compound & space group & case & observed & functional & remark & result \\
\hline
Tb$_{2}$GeSi & Amm2 & - & - & r²SCAN & - & hyperbolic bandwidth 0.47 eV; C* 4; L* value 71; a* (CIE 1976 L*a*b*) 2; b* color value (+ yellow, − blue) -3; lowest principal plasma energy 1.96 eV \\
zinc-blende CdSe & - & gap: G0W0, wavelength: 589, thickness: 50 & band gap = 1.7 eV (zincblende, 300 K) & G₀W₀@r2SCAN & - & calculated E$_{g}$ (G0W0, target gap for shifting the spectrum) 1.73 eV \\
Ti$_{4}$GeSi$_{3}$ & P2$_{1}$/m & - & - & r2SCAN, quasi-harmonic to first order & - & α$_{V}$/3 at 300 K (r2SCAN) 8.6 ppm/°C; average linear thermal expansion coefficient from 300 to 1000 K calculated with r2SCAN 9.6 ppm/°C; thermal pressure coefficient αK_T at 300 K calculated with r²SCAN 3.74 MPa/K; r2SCAN lattice thermal expansion coefficient (1/a)(da/dT) at 300 K 7.1 ppm/°C; axial thermal expansivity along b at T = 300 K from r²SCAN 8.3 ppm/°C; axial thermal expansivity (1/c)(dc/dT) at 300 K from the r2SCAN meta-GGA 10.3 ppm/°C \\
BiCo2BP2O10 & P21/m & - & volume = 10.92 Å³/atom (293 K, diffraction) & r2SCAN+U & - & mean atomic volume 11 Å³/atom \\
PrSr$_{2}$SbO$_{6}$ & Fm$\bar{3}$m & - & PrSr2SbO6 (tetragonal): density = 6.02 g/cm³ & r²SCAN & - & ρ$_{calc}$ 5.71 g/cc; E$_{compound}$ − E$_{competing}$ phases 97 meV/atom \\
In$_{2}$Te & P$\bar{3}$m1 & spin-orbit: if heavy & - & Eliashberg theory (on r2SCAN's linear response, with PBEsol's spin-orbit correction) & - & ξ$_{clean}$ (r²SCAN, incl. spin-orbit coupling correction, if any) 819 nm; r2SCAN λ⟨ω²⟩ with spin-orbit correction where applied 41 meV² \\
normal spinel Fe$_{2}$ZnO$_{4}$ & - & (311) slab & - & r²SCAN & may be polar & surface energy σ 1.2 J m⁻² \\
Al2Te2Se & Cc & - & - & HSE & - & calculated energy gap 2.8 eV \\
CaSc2Te4 & C2/m & - & - & r2SCAN+rVV10, harmonic & - & minimum optical phonon frequency at q = 0 (r2SCAN, imaginary given as negative) 70 cm⁻¹; largest vibrational wavenumber at the Brillouin-zone centre (r2SCAN, LO shift omitted) 256 cm⁻¹; lowest cell-doubling phonon frequency (r2SCAN, negative if imaginary) 34 cm⁻¹; phonon ω$_{min}$ (r2SCAN, negative if imaginary, else 0) 0 cm⁻¹; maximum phonon frequency (r2SCAN) 264 cm⁻¹; r2SCAN phonon frequency averaged over all modes 132 cm⁻¹ \\
dolomite-type MgCdC$_{2}$O$_{6}$ & R$\bar{3}$ & - & - & r2SCAN+rVV10 & - & ρ$_{calc}$ 4.19 g/cc; E$_{compound}$ − E$_{competing}$ phases -7 meV/atom; cohesive energy E$_{c}$ 5.48 eV per atom \\
ZnCd$_{4}$S$_{5}$ & Cmc2$_{1}$ & carriers: holes & - & HSE06 with spin-orbit coupling where it matters, averaged at 300 K, over all directions & - & direction-averaged hole mass from HSE06 1.19 mₑ \\
In$_{3}$AgSb$_{2}$Te$_{2}$ & P$\bar{4}$m2 & - & - & r2SCAN+rVV10 & - & mean atomic volume 34 Å³/atom \\
Hf$_{2}$CN$_{4}$ & P$\bar{3}$m1 & - & - & rev-vdW-DF2 & - & net spin moment 0.0 Bohr magnetons per atom \\
Zn$_{4}$MgTe$_{5}$ & P3m1 & - & - & r²SCAN & - & a-axis lattice thermal conductivity at 300 K (r2SCAN, phonon BTE) 11.75 W m⁻¹ K⁻¹; b-axis κ$_{l}$ at T = 300 K obtained by solving the BTE with the r²SCAN functional 11.75 W m⁻¹ K⁻¹; c-axis lattice thermal conductivity at 300 K from the Boltzmann transport equation with r2SCAN 7.65 W m⁻¹ K⁻¹; MFP below which phonons contribute 50% of κ$_{lat}$ at 300 K (r²SCAN, BTE) 247.4 nm; isotropic average of the lattice thermal conductivity tensor at 300 K without isotopic disorder (phonon Boltzmann equation, r2SCAN meta-GGA) 10.77 W m⁻¹ K⁻¹; four-phonon contribution to the total scattering rate of heat-carrying phonons at 300 K (BTE, r2SCAN) 17.1 % \\
InYSe$_{3}$ & R3m & - & - & DD-r2SCANH with spin-orbit coupling & - & calculated energy gap 1.7 eV \\
SnGe$_{3}$O$_{8}$ & P3$_{2}$21 & - & - & r²SCAN & - & a-axis lattice thermal conductivity at 300 K (r2SCAN, phonon BTE) 1.88 W m⁻¹ K⁻¹; b-axis κ$_{l}$ at T = 300 K obtained by solving the BTE with the r²SCAN functional 1.88 W m⁻¹ K⁻¹; c-axis lattice thermal conductivity at 300 K from the Boltzmann transport equation with r2SCAN 4.16 W m⁻¹ K⁻¹; MFP below which phonons contribute 50% of κ$_{lat}$ at 300 K (r²SCAN, BTE) 33.4 nm; isotropic average of the lattice thermal conductivity tensor at 300 K without isotopic disorder (phonon Boltzmann equation, r2SCAN meta-GGA) 2.68 W m⁻¹ K⁻¹; four-phonon contribution to the total scattering rate of heat-carrying phonons at 300 K (BTE, r2SCAN) 21.0 % \\